DFT results

rock-salt InN (Fm-3m) by PBE => incompressibility 159 GPa; vs experiment: bulk modulus = 170 GPa
In5PAs4 (R3m) by r2SCAN+D3(BJ) (remark: doubtful: the gap is so narrow that the bands may be inverted) => harmonic average of the effective mass of holes over crystal directions 0.049 m0
Pt2CoNiSi4 (No. 6) by PBE => density of states within about 0.2 eV of the Fermi energy 0.284 states/eV per atom
ZrS2 (No. 225) by PBEsol (remark: doubtful) => density of states within about 0.2 eV of the Fermi energy 0.197 states/eV per atom
Y4AgHg2Ga (No. 166) by MACE-MPA-0 (machine-learned potential) => elastic modulus C44 21.00 GPa, VRH Poisson's ratio 0.326, aggregate compressional wave velocity VP 3.487 km s⁻¹, shear sound speed (polycrystalline) 1.771 km s⁻¹, θD^el 202.8 K
Ta2WRu9 (No. 123), -1% (001) biaxial strain by PBEsol => (001) out-of-plane strain 0.984 %
2H-SiC, -0.75% (10-10) biaxial strain by GFN1-xTB (tight binding) => atomic volume 11.2 Å3/atom; vs experiment: unstrained SiC (P63mc): volume = 10.34 Å³/atom (diffraction)
Sr2InSbO6 (No. 123), at the lattice parameters of Ba2InSbO6 by PBEsol => modulus of rigidity (Hill average) 38.15 GPa, Hill Young's modulus EH 102.9 GPa, elastic modulus C11 242.3 GPa, elastic modulus C12 62.75 GPa, elastic modulus C13 52.95 GPa, elastic modulus C33 203.9 GPa
Sr2MgB2S6 (C2/m) by WC => atomic volume 20.8 Å3/atom
In3Ga4N7 (R3m) by PBEsol => atomic volume 13.1 Å3/atom
ZnSiN2 (No. 160) by PBE => elastic modulus C13 80.69 GPa, elastic modulus C33 341.0 GPa, elastic modulus C44 75.39 GPa
ordered W0.25Mo0.75Te2 (No. 6), +0.5% [010] uniaxial strain by PBE+D3(BJ) => lattice parameter along the a axis 6.306 angstrom, length of lattice vector b 3.494 angstrom, c-axis lattice parameter 13.32 angstrom, mass density 8.463 g/cm^3, ⟨dNN⟩ 2.734 angstrom, shortest Mo–X distance (X in the first shell) 2.700 angstrom
AgGaSeTe (P3m1), -1.6% uniaxial strain along [0001] by PBEsol => lattice parameter along the a axis 3.865 angstrom, c-axis lattice parameter 6.766 angstrom, mass density 7.286 g/cm^3, ⟨dNN⟩ 2.753 angstrom, shortest Ag–X distance (X in the first shell) 2.793 angstrom, distance from Ag to its farthest first-shell neighbor 3.159 angstrom
InCuSnBi (No. 156) by rSCAN => density of states within about 0.2 eV of the Fermi energy 0.491 states/eV per atom, average vF 8.643 10⁵ m/s
Ta2SSe3 (R3m) by PBE+D3(BJ) (remark: doubtful) => density of states within about 0.4 eV of the Fermi energy 0.619 states/eV per atom
Sr2RuTiO6 (No. 87) by PBEsol => magnetic moment 0.20 μB per atom
ordered PbS0.25Se0.25Te0.5 (No. 25), -1.6% (001) biaxial strain by PBE (remark: doubtful) => harmonic average of the effective mass of holes over crystal directions 0.121 m0
CrTiHfN3 (P3m1) by PBE => density of states within about 0.2 eV of the Fermi energy 0.395 states/eV per atom, spin polarization near EF 3.19 %, highest spin moment of any atom 2.171 μ_B
ordered In0.5Ga0.25Al0.25N (No. 115) by PBEsol => theoretical E_gap 0.68 eV
Ge3Si2C (No. 119) by PBE => atomic volume 18.6 Å3/atom
TaGeSi (No. 123), at the lattice parameters of WGeSi by r2SCAN => density of states within about 0.2 eV of the Fermi energy 0.233 states/eV per atom
SnCN2 (No. 46) by PBEsol => theoretical E_gap 0.00 eV
ordered HfPtS3.5Se0.5 (No. 8) by rSCAN => harmonic average of the effective mass of holes over crystal directions 1.087 m0
ordered SrTi0.5Zr0.5O3 (No. 124) by PBE0 => theoretical minimum direct band gap 4.891 eV